Computed values

[vdW-DF-cx] PdCu4Sn (F-43m): volume = 13.6 Å^3/atom
[MACE-MPA-0 (machine-learned potential)] HfIn3N4 (Pm-3m): volume = 12.9 Å^3/atom
[r²SCAN+SOC] dizirconium silicide (I4/mcm): volume = 19.4 Å^3/atom [expt.: volume 19.39 Å³/atom (diffraction)]
[Stillinger-Weber (force field)] Zn2Hg2SeTe3 (Pmm2): volume = 29.4 Å^3/atom
[Stillinger-Weber (force field)] ordered Hg0.5Zn0.5Se (P-4m2), external pressure of 4.5 GPa: volume = 23.6 Å^3/atom
[MACE-MPA-0 (machine-learned potential)] Sc4RhIn (P4/mmm): volume = 21.7 Å^3/atom
[r²SCAN+rVV10] Ba2CaPbSe4 (P2/m): volume = 31.6 Å^3/atom
[rSCAN] lead(IV) sulfide (Pnnm): volume = 28.0 Å^3/atom
[r2SCAN] GaAl2N3 (Immm): volume = 8.6 Å^3/atom
[PBEsol] Ni4Au (C2/m) (remark: doubtful: it relaxed to a cell whose proportions differ from the given one's by over 8%): volume = 12.0 Å^3/atom
[SevenNet-0 (machine-learned potential)] Hf2CN4 (P-3m1): volume = 12.3 Å^3/atom
[PBEsol] ordered Mg0.5Cd0.5Te (I-42d): volume = 33.8 Å^3/atom
[r2SCAN] AuCuInGaTeSe3 (P1): volume = 26.0 Å^3/atom
[mBEEF] niobium arsenide (P-6m2): volume = 17.0 Å^3/atom [expt.: NbAs (I41md): volume 17.39 Å³/atom (diffraction)]
[PBEsol] ordered Mg0.5Zn0.5Te (P-4m2), superlattice period 1 + 1: volume = 30.6 Å^3/atom
[PBEsol] Nb4V3Mo2 (P-3m1): volume = 15.5 Å^3/atom
[PBEsol] LuScIn2N4 (Cmmm): volume = 12.4 Å^3/atom
[PBEsol] CsRbTl2Hg2S4 (P2): volume = 33.4 Å^3/atom
[PBEsol] Hf4N (Pm-3m): volume = 17.6 Å^3/atom
[vdW-DF-cx] ordered Rb2S0.5Se0.5 (P4/mmm): volume = 40.2 Å^3/atom
[r2SCAN] CdAl2SeTe3 (P1), +1.5% [010] uniaxial strain: volume = 31.5 Å^3/atom
[MS1] ZrHfPt (P4/nmm): volume = 19.3 Å^3/atom
[LDA] zinc-blende manganese mononitride (F-43m): volume = 9.0 Å^3/atom
[SevenNet-0 (machine-learned potential)] Nb2Mo3 (I4/mmm): volume = 16.8 Å^3/atom
[HSE06] CuAu-type NiPt: volume = 13.6 Å^3/atom
[PBEsol] SrAg4 (I4/mmm): volume = 21.4 Å^3/atom
[PBEsol] anatase-type tin dioxide: volume = 13.8 Å^3/atom [expt.: SnO2 (P42/mnm): volume 11.92 Å³/atom (diffraction)]
[TM] Ca2Pt3Sb (R-3m): volume = 19.6 Å^3/atom
[r2SCAN] AuAg5 (P4/mmm): volume = 17.3 Å^3/atom
[rVV10] V2Ni4Al3Ga3 (I4/mmm): volume = 13.0 Å^3/atom
[OFR2] Mo5Ru (P4/mmm): volume = 15.2 Å^3/atom
[HSE06+D3] Bi2SSe2 (R-3m): volume = 28.1 Å^3/atom